Task: estimate the r²SCAN+rVV10 result for TiPtSi2 (space group Pmma).
Answer: density of electronic states g(E) within roughly 0.4 eV on either side of the Fermi level 0.512 states/eV per atom

Q: What does LDA give for SnGeSi2P4 (space group I-4) (remark: doubtful: it includes the strain energy of another functional's geometry)?
A: The formation energy from the elements is 0.06 eV atom⁻¹.

Task: estimate the RPBE result for Ag2MnV3O8 (space group R3m) (remark: not the ground state; doubtful: it includes the strain energy of another functional's geometry).
Answer: formation energy from the elements -1.47 eV atom⁻¹

Task: estimate the PET-OMAD-S (machine-learned potential) result for cubic perovskite rubidium cadmium chloride.
Answer: bulk modulus 35 GPa

Task: estimate the MS2 result for CdHgSTe (space group Pmm2) (+1% biaxial strain in the (001) plane, other dimensions held).
Answer: theoretical band-gap energy 0.00 eV

Q: What does MACE-MPA-0 (machine-learned potential) give for MgFeTi4O8 (space group F-43m)?
A: The aggregate compressional wave velocity VP is 7.454 km/s, the polycrystalline shear wave velocity is 2.938 km/s and the Debye temperature ΘD from the average sound velocity is 440.8 K.

Task: estimate the PBE result for O3-NaCoO2 (space group R-3m) (remark: without LO-TO splitting).
Answer: highest-frequency Γ mode without LO–TO splitting 557 cm⁻¹
Experiment gives it a highest zone-centre phonon of 586 cm⁻¹ (powder, Raman scattering).

Task: estimate the r2SCAN result for spinel Y2CdS4 (space group Fd-3m) (+1% biaxial strain in the (001) plane).
Answer: average electron effective mass 0.26 m0

Task: estimate the PBEsol result for lanthanum yttrium oxide (LaYO3) (space group P3m1).
Answer: elastic constant C33 151.8 GPa, elastic constant C44 72.03 GPa, Voigt-Reuss-Hill Poisson ratio ν_VRH 0.363, aggregate compressional wave velocity VP 5.457 km/s, polycrystalline shear wave velocity 2.528 km/s and Debye temperature ΘD from the average sound velocity 346.6 K

Q: What does PBEsol give for Ba2ZrSnO6 (space group P4/mmm) (-1.2% biaxial strain in the (001) plane)?
A: The average electron effective mass is 0.32 m0.

Task: estimate the LDA result for GaB5N4P2 (space group Amm2) (at 1.5 GPa) (remark: doubtful: the gap is so narrow that the bands may be crossed or inverted).
Answer: theoretical smallest direct gap 0.416 eV

Q: What does PET-MAD-S 1.6 (machine-learned potential) give for InScAl2N4 (space group P3m1)?
A: The isotropic shear modulus μ (Hill approximation) is 76.03 GPa, the Hill-averaged Young's modulus is 198.8 GPa, the elastic constant C11 is 280.2 GPa, the elastic constant C12 is 119.0 GPa, the elastic constant C13 is 112.8 GPa and the elastic constant C33 is 299.6 GPa.

Task: estimate the r2SCAN result for Cu2MnSn (space group Cmcm) (-0.75% biaxial strain in the (100) plane).
Answer: maximum distance from Cu to its first-shell neighbors 3.050 Å and lattice strain perpendicular to the (100) planes 0.691 %

Task: estimate the PET-OMat-S (machine-learned potential) result for Sc2GaP3 (space group P-6m2).
Answer: formation energy from the elements -0.83 eV atom⁻¹

Q: What does PBEsol give for Ag2PbAsI (space group P3m1) (+1.5% biaxial strain in the (0001) plane)?
A: The lattice strain perpendicular to the (0001) planes is -1.603 %.

Q: What does PBE give for Ti4AlC2Sn (space group P-6m2) (+2.25% shear strain between [11-20] and [0001])?
A: The theoretical band-gap energy is 0.00 eV.

Task: estimate the PBE result for CaSO4 (space group F-43m) (-0.5% uniaxial strain along [001]).
Answer: theoretical band-gap energy 5.05 eV

Task: estimate the HSE03 result for CuSbBr4 (space group P2/m).
Answer: theoretical band-gap energy 1.59 eV

Q: What does PBE give for Sc5AlN6 (space group C2/m)?
A: The V/N is 11.1 Å^3/atom.

Q: What does GFN1-xTB (tight binding) give for W2S3Se (space group P3m1) (+1% biaxial strain in the (0001) plane)?
A: The V/N is 17.7 Å^3/atom.

Task: estimate the SevenNet-l3i5 (machine-learned potential) result for Pb2YTaS6 (space group C2/m).
Answer: isotropic shear modulus μ (Hill approximation) 19.51 GPa, Hill-averaged Young's modulus 53.08 GPa, Voigt-Reuss-Hill Poisson ratio ν_VRH 0.360, aggregate compressional wave velocity VP 3.898 km/s, polycrystalline shear wave velocity 1.821 km/s and Debye temperature ΘD from the average sound velocity 209.5 K

Q: What does PBEsol give for SiGe5 (space group P21)?
A: The mass density is 5.432 g cm⁻³, the nearest-neighbor distance averaged over all atoms is 2.446 Å, the cell parameter a is 5.877 Å, the length of lattice vector b is 5.869 Å, the c-axis length is 6.935 Å and the cell angle beta (conventional cell) is 90.19 °.

Task: estimate the PBEsol result for CoNi2 (space group Fm-3m).
Answer: mass density 7.850 g cm⁻³, nearest-neighbor distance averaged over all atoms 2.297 Å, cell parameter a 5.304 Å and ⟨dNN⟩ (Ni site, 4-fold coordination) 2.297 Å

Task: estimate the PET-OMat-S (machine-learned potential) result for Os3NiSb3As5 (space group Pm).
Answer: V/N 19.0 Å^3/atom